| Compound | Space group | Case | Method | Remark | Result | lab value |
|---|---|---|---|---|---|---|
| RhCu3 | P-6m2 | - | PBEsol | - | electronic density of states near the Fermi level (within about 0.2 eV) 0.706 states/eV per atom; average Fermi velocity 4.414 10⁵ m/s; Hill-averaged shear modulus GH 71.39 GPa; E_Hill 190.8 GPa; second-order elastic constant C11 314.5 GPa; second-order elastic constant C12 162.1 GPa | - |
| TaIrAuNi | I-4m2 | - | r2SCAN+rVV10 | - | electronic density of states near the Fermi level (within about 0.2 eV) 0.424 states/eV per atom; average Fermi velocity 4.746 10⁵ m/s | - |
| RhSi | P213, No. 198 | cell parameters taken from CoSi | LDA | - | electronic density of states near the Fermi level (within about 0.2 eV) 0.093 states/eV per atom | - |
| BaCu4Sb2 | Cmmm | - | PBEsol | - | electronic density of states near the Fermi level (within about 0.2 eV) 0.378 states/eV per atom | - |
| La2PdZn | Amm2 | - | mBEEF | - | electronic density of states near the Fermi level (within about 0.2 eV) 0.972 states/eV per atom; average Fermi velocity 2.663 10⁵ m/s | - |
| InSe | I4/mmm, No. 139 | - | r2SCAN+D4 | - | electronic density of states near the Fermi level (within about 0.2 eV) 0.057 states/eV per atom; total-energy difference E − E_R3m 54.92 meV/atom | - |
| Ti2SiC | P4/mmm, No. 123 | +1% strain along the [100] axis, no transverse cell relaxation | LDA | - | electronic density of states near the Fermi level (within about 0.2 eV) 0.210 states/eV per atom; average Fermi velocity 3.260 10⁵ m/s; energy relative to the unstrained structure 1.217 meV/atom; σ (uniaxial, tension positive) 3.026 GPa | - |
| C38-type MnAlGe | - | +2% strain along the [001] axis, no transverse cell relaxation | AM05 | - | electronic density of states near the Fermi level (within about 0.2 eV) 0.419 states/eV per atom; spin polarization P close to the Fermi level 14.98 %; maximum atom-resolved spin moment 2.229 Bohr magnetons | unstrained MnAlGe (P4/nmm): ordered moment 1.4 μB (powder, for Mn, neutron diffraction) |
| CaAg5Mg | I-4m2 | - | LAK | - | electronic density of states near the Fermi level (within about 0.2 eV) 0.379 states/eV per atom | - |
| RhPdZnAl | P4mm, No. 99 | pressure: 3 GPa | HSE06 | - | electronic density of states near the Fermi level (within about 0.2 eV) 0.208 states/eV per atom; average Fermi velocity 8.201 10⁵ m/s | - |
| Fe5Ni | P4/mmm, No. 123 | +1.5% strain applied along the [001] axis | LDA | not the ground state | electronic density of states near the Fermi level (within about 0.2 eV) 0.902 states/eV per atom; spin polarization P close to the Fermi level -22.06 %; maximum atom-resolved spin moment 2.453 Bohr magnetons | - |
| ZnNiP | F-43m, No. 216 | - | PBEsol | - | electronic density of states near the Fermi level (within about 0.2 eV) 0.509 states/eV per atom; average Fermi velocity 5.848 10⁵ m/s; Hill-averaged shear modulus GH 39.15 GPa; E_Hill 107.4 GPa; second-order elastic constant C11 178.9 GPa; second-order elastic constant C12 118.8 GPa | - |
| TiAu4 | I4/m, No. 87 | +1.5% strain applied along the [100] axis | r2SCAN-L | - | electronic density of states near the Fermi level (within about 0.2 eV) 0.720 states/eV per atom; energy relative to the unstrained structure 0.814 meV/atom; σ (uniaxial, tension positive) 0.997 GPa | - |
| Sr2YScNi4Zn2 | C222 | - | r2SCAN+rVV10 | - | electronic density of states near the Fermi level (within about 0.2 eV) 0.632 states/eV per atom | - |
| TiNi5Al4 | P4/mmm, No. 123 | - | vdW-DF3-opt2 | - | electronic density of states near the Fermi level (within about 0.2 eV) 0.668 states/eV per atom | - |
| Rb2AgBr3Cl | Amm2, No. 38 | - | r2SCAN+rVV10 | - | electronic density of states near the Fermi level (within about 0.2 eV) 0.457 states/eV per atom | - |
| BaCaSr4In2O2 | I4/mmm, No. 139 | [001], [100] shear strain component = +3.38% | HSE06 | - | electronic density of states near the Fermi level (within about 0.2 eV) 0.523 states/eV per atom; energy relative to the unstrained structure 3.709 meV/atom; τ 1.238 GPa | - |
| Ti3Mg5 | Pmmm, No. 47 | - | SCAN | - | electronic density of states near the Fermi level (within about 0.2 eV) 0.673 states/eV per atom; spin polarization P close to the Fermi level 4.83 %; maximum atom-resolved spin moment 1.075 Bohr magnetons | - |
| La2SbTe | P4/mmm, No. 123 | - | HISS+SOC | - | electronic density of states near the Fermi level (within about 0.2 eV) 0.326 states/eV per atom; average Fermi velocity 8.252 10⁵ m/s | - |
| Ti2NbCu6 | P6/mmm, No. 191 | - | r2SCAN | - | electronic density of states near the Fermi level (within about 0.2 eV) 0.496 states/eV per atom | - |
| Zr2Co2Ni | Immm | - | AM05 | - | electronic density of states near the Fermi level (within about 0.2 eV) 1.173 states/eV per atom | - |
| Ta4CN | I-4m2, No. 119 | - | r2SCAN+rVV10 | - | electronic density of states near the Fermi level (within about 0.2 eV) 0.713 states/eV per atom | - |
| FePtNi | I4mm | +1.6% biaxial strain in the (110) plane | LDA | - | electronic density of states near the Fermi level (within about 0.2 eV) 0.927 states/eV per atom; average Fermi velocity 3.587 10⁵ m/s; spin polarization P close to the Fermi level -30.61 %; maximum atom-resolved spin moment 2.601 Bohr magnetons; energy relative to the unstrained structure 5.329 meV/atom; average in-plane stress (σxx + σyy)/2 (tensile > 0) 4.284 GPa | - |
| Ni2Ag3 | R-3m, No. 166 | - | AM05 | - | electronic density of states near the Fermi level (within about 0.2 eV) 0.862 states/eV per atom; spin polarization P close to the Fermi level -37.18 % | - |
| Ga2Se2Te | R-3m | on the lattice of Sb2Se2Te | LDA | - | electronic density of states near the Fermi level (within about 0.2 eV) 0.560 states/eV per atom | - |
| Zr2CoIr3In2 | C222, No. 21 | under biaxial strain of +1% in the (010) plane | LDA | - | electronic density of states near the Fermi level (within about 0.2 eV) 0.382 states/eV per atom | - |
| ZrAgAl | I4mm | - | r2SCAN+D3(BJ)-ATM | - | electronic density of states near the Fermi level (within about 0.2 eV) 0.429 states/eV per atom; average Fermi velocity 4.907 10⁵ m/s; directionally averaged bare plasma frequency 4.222 eV; Drude plasma frequency for light polarized in the basal plane 4.407 eV; Drude plasma energy ħω_p along the c axis 3.825 eV; ρ × λ (directional average) 15.99 10⁻¹⁶ Ω m² | - |
| Hf2TaSe4Te2 | P3m1 | -0.5% uniaxial strain along [1-100] | LDA | - | electronic density of states near the Fermi level (within about 0.2 eV) 0.395 states/eV per atom | - |
| LaRu2Ga3 | P6/mmm, No. 191 | - | HSE06 | - | electronic density of states near the Fermi level (within about 0.2 eV) 0.534 states/eV per atom | - |
| Sc2NiZn | Fm-3m, No. 225 | - | HISS | - | electronic density of states near the Fermi level (within about 0.2 eV) 0.477 states/eV per atom; average Fermi velocity 6.991 10⁵ m/s | - |
| Ca2MgNi2 | Immm | - | r2SCAN | - | electronic density of states near the Fermi level (within about 0.2 eV) 0.470 states/eV per atom | - |
| LaCu | R-3m, No. 166 | cell parameters taken from SrCu | PBEsol | - | electronic density of states near the Fermi level (within about 0.2 eV) 1.023 states/eV per atom; Drude plasma energy ħω_p along the c axis 2.036 eV; ρ × λ (directional average) 23.28 10⁻¹⁶ Ω m²; bulk resistivity × MFP, basal plane 20.19 10⁻¹⁶ Ω m²; ρλ product along [001] 33.53 10⁻¹⁶ Ω m² | - |